Calculated properties

Task: estimate the r²SCAN+rVV10 result for LaTlCs₂O₄ in I-4.
Answer: me* (DOS) 0.63 mₑ, electron effective density of states (Nc) at room temperature 1.3e+19 per cm³, energy difference between the first and second conduction bands 2.50 eV, hole effective mass 3.0 mₑ, mdh* 5.7 mₑ and NV (300 K) 3.4e+20 per cm³

Q: What does r²SCAN+rVV10 give for PtTe2 in Cmcm?
A: The Drude plasma frequency is 5.73 eV, the square root of the mean-square Fermi velocity is 9.91 ×10⁵ m/s, the ρλ is 15.8 ×10⁻¹⁶ Ω m², the smallest intraband plasma frequency is 2.20 eV, the highest plasma frequency ωp in any direction is 9.27 eV and the ρλ along the most favorable axis is 6.37 ×10⁻¹⁶ Ω m².
Measurements on PtTe2 (P-3m1) find a plasma energy of 3.43 eV (in the basal plane, at 10 K, from infrared reflectivity, on a single crystal).